Q: What does an optimally tuned hybrid (PBE-based) give for Ag₂InGaSe₄ (silver indium gallium selenide) [I4̄]?
A: The tuned share of exact exchange at short range is 30.7 % and the spread of the Wannier function that it's tuned on is 2.45 Å².

Task: estimate the r2SCAN result for TiCrAs (titanium chromium arsenide) [P6̄2m].
Answer: bulk modulus 116 GPa

Q: What does r2SCAN, for the best-conducting or the mean polarisation give for YCoC₂ (yttrium cobalt carbide) [Amm2] (remark: above a zero of ε1 at 0.44 eV that is too damped to count)?
A: The energy of the lowest plasmon for the best-conducting or the mean polarisation is 15.72 eV.

Task: estimate the r2SCAN result for CdZn₄S₅ (cadmium zinc sulfide) [I4̄].
Answer: net moment 0.0 μB/atom

Q: What does HSE06 with spin-orbit coupling give for Cu₂InGaTe₄ (copper indium gallium telluride) [I4̄]?
A: The density-of-states mass of the n side's electrons is 0.23 mₑ and the theoretical excess of its least direct gap over that gap is 0.00 eV.

Task: estimate the r2SCAN result for CeIr2Sn2 [P4/nmm].
Answer: volume 22 Å³/atom
Measurements on it find a volume of 20.33 Å³/atom (diffraction).

Q: What does r2SCAN give for SrZr(BO₃)₂ [R3̄]?
A: The bulk modulus is 110 GPa.

Q: What does r2SCAN give for Mg3CdSe4 [Pmn21] (temperature: 300)?
A: The lattice thermal conductivity in its best direction at 300 K by the Boltzmann equation in r2SCAN is 7.36 W/(m K), the mean lattice thermal conductivity with one isotope of each element at 300 K by the Boltzmann equation in r2SCAN is 6.94 W/(m K), the share of the heat-carrying phonons' scattering that is by four-phonon collisions at 300 K by the Boltzmann equation in r2SCAN is 14.2 %, the free path beyond which half of the heat is carried at 300 K by the Boltzmann equation in r2SCAN is 117.5 nm, the lattice thermal conductivity along a at 300 K by the Boltzmann equation in r2SCAN is 6.75 W/(m K) and the lattice thermal conductivity along b at 300 K by the Boltzmann equation in r2SCAN is 5.90 W/(m K).